First-principles data

## K2LiVS4 [No. 70]
DFT (PBEsol) results
cell volume per atom: 24.9 Å³ per atom

## CoCu3AgCd3 [No. 99]
PET-OMat-S (machine-learned potential) results
remark: not the ground state; without LO-TO splitting
ω_max(Γ): 198 cm^-1

## Mg3ZnO4 [P4/mmm]
RPBE results
compression modulus: 148 GPa

## K2TaSbO6 [No. 123]
DFT (r2SCAN) results
formation enthalpy: -2.32 eV atom⁻¹

## NbVNi6 [No. 12], uniaxial strain ∥ [001]: +2%
vdW-DF-C09 results
cell volume per atom: 11.4 Å³ per atom

## wurtzite ZnO [No. 186]
PBE+D2 results
remark: doubtful: it includes the strain energy of another functional's geometry
formation enthalpy: -1.50 eV atom⁻¹
experiment: formation enthalpy -83.2 kcal/mol (wurtzite)

## GeSSe, sheet
r²SCAN+rVV10 results
remark: doubtful
CBM depth below vacuum: 5.63 eV

## Ba4HfSnTi2O12 [No. 38]
DFT (PBEsol) results
formation enthalpy: -3.07 eV atom⁻¹

## CdMn4S5 [No. 166], -0.75% isotropic strain within the (0001) plane
DFT (PBEsol) results
remark: doubtful
E(ε) − E(0): 0.777 meV/atom

## HgBrI [No. 115]
PET-MAD-S 1.6+D3(BJ) (machine-learned potential) results
cell volume per atom: 36.4 Å³ per atom

## CaWO3 [No. 221]
PET-OMAD-S (machine-learned potential) results
cell volume per atom: 12.2 Å³ per atom

## Cu3Zn3P4 [No. 215]
DFT (PBE) results
mean density of states in a window of roughly ±0.2 eV centred on E_F: 0.396 states/eV per atom

## 4H-Cu [No. 194]
DFT (r2SCAN) results
cell volume per atom: 11.4 Å³ per atom
experiment: Cu (Fm-3m): volume 11.81 Å³/atom (diffraction)

## In3GaS6 [R3], +3% biaxial strain in the (0001) plane
DFT (r2SCAN) results
unit cell dimension a: 6.690 Å
lattice parameter c: 17.03 Å
volumetric mass density: 4.579 g/cm^3
average nearest-neighbor distance ⟨d_NN⟩: 2.543 Å
shortest bond length from In to its first coordination sphere: 2.586 Å
maximum first-shell In–neighbour separation r_max: 2.773 Å

## VTe2, sheet
DFT (LDA) results
work function: 4.93 eV

## CoPt [No. 221], lattice parameters set to CoTi values
RPBE results
mean density of states in a window of roughly ±0.2 eV centred on E_F: 1.591 states/eV per atom
mean Fermi speed: 2.485 10⁵ m/s
degree of spin polarisation around E_F: -87.20 %
highest spin moment of any atom: 1.977 μ_B
experiment: unstrained CoPt (CuAuI type, P4/mmm): ordered moment 1.6 μB (for Co, atomically ordered)

## ordered In0.375Ga0.375Al0.25N [No. 8], -1.5% isotropic strain within the (100) plane
DFT (PBE) results
maximum first-shell N–neighbour separation r_max: 2.190 Å
out-of-plane strain normal to (100): 0.817 %

## MnZn4S5 [No. 156], -0.8% isotropic strain within the (11-20) plane
MACE-MPA-0+D3(BJ) (machine-learned potential) results
cell volume per atom: 19.6 Å³ per atom

## CdMnSSe [Cm], -1% biaxial strain in the (001) plane
DFT (PBEsol) results
cell volume per atom: 24.3 Å³ per atom

## Sn4SiGe3 [P3m1], -1.5% biaxial strain in the (0001) plane
HSEsol results
calculated electronic band gap: 0.33 eV

## full-Heusler MnNi2Ge, under an applied pressure of 10 GPa
SCAN results
mean density of states in a window of roughly ±0.2 eV centred on E_F: 0.511 states/eV per atom
mean Fermi speed: 5.194 10⁵ m/s
degree of spin polarisation around E_F: -18.57 %
highest spin moment of any atom: 3.703 μ_B

## MgBrI [No. 156], uniaxial strain ∥ [11-20]: -0.8%
DFT (LDA) results
cell volume per atom: 28.4 Å³ per atom

## Sc4Al3N7 [No. 166], R-3m ordered phase, 14% dissimilar pairs
DFT (PBEsol) results
formation enthalpy: -1.72 eV atom⁻¹

## NaLaHf2O6 [No. 38]
DFT (PBE) results
hole effective mass m_h* harmonically averaged over directions: 1.382 m₀